DFT results

| crystal | symmetry | case | method | remark | result | experimental value |
|---|---|---|---|---|---|---|
| IrRh3Cu3 | P63/m | (0001) surface, 8.6 Å film | r2SCAN | - | average nearest-neighbour interatomic distance 2.569 Å; z_max − z_min of the slab's atomic positions 6.464 Å; shortest nearest-neighbor distance 2.519 Å | - |
| Al4CuTi | I4/mmm | Hf_Ti center, 1 out of 4 | rVV10 | - | density of states within about 0.4 eV of the Fermi energy 0.793 states/eV per atom | - |
| Ti8PbSi3N4 | R-3m | - | MACE-MPA-0 (machine-learned potential) | - | B0 169 GPa | - |
| ordered NaBr0.25I0.75 | Pm-3m | neutral Na_Br center, 32-atom supercell | PBEsol | - | computed max. energy gap near EF 2.759 eV; computed E_LUMO − E_HOMO 1.236 eV | - |
| Rh2O3(II)-type Ga2O3 | - | - | PBEsol | - | cell volume per atom 9.4 Å^3/atom | Ga2O3 (C2/m): volume = 10.44 Å³/atom (273 K, diffraction) |
| Pt2Rh4Sc2B | I4/mmm | (101) face, d_slab = 4.6 Å | r2SCAN | - | density of states within about 0.2 eV of the Fermi energy 0.975 states/eV per atom | - |
| BaZnGa | P63/mmc | (11-20) surface, 4.4 Å film | HSE06 | - | density of states within about 0.2 eV of the Fermi energy 1.038 states/eV per atom | - |
| Sn2Ir2Ca | P4/nmm | (110) face, d_slab = 8.7 Å | LDA | - | work function 4.43 eV | - |
| HfZr2Se3Te3 | - | sheet | PBEsol | - | work function 5.02 eV | - |
| Cu2Ag5 | C2/m | - | N12 | - | computed band gap 0.00 eV | - |
| SnScTe | P4/nmm | (100) face, d_slab = 10.1 Å | LDA | - | density of states within about 0.2 eV of the Fermi energy 0.593 states/eV per atom | - |
| CdHgSeTe | Pmc21 | (010) surface, 7.7 Å film | r2SCAN | - | computed band gap 1.21 eV | - |
| CuNiYLa | Amm2 | (110) face, d_slab = 8.5 Å | HSE06 | - | computed band gap 0.00 eV | - |
| MgPd7Te2 | Fmmm | Br substituting for Te, 1 in 6 | GAM | doubtful: it includes the strain energy of another functional's geometry | energy of substitution 0.73 eV | - |
| Ge6SnSe8 | - | neutral v_Ge center in a sheet, 30 atoms per supercell, pure elements as reference | GAM | doubtful: it includes the strain energy of another functional's geometry | E_form -0.20 eV | - |
| Na4SnSe4 | P-421c | (101) surface, 10.8 Å film | HSEsol | - | ionization energy 5.30 eV | - |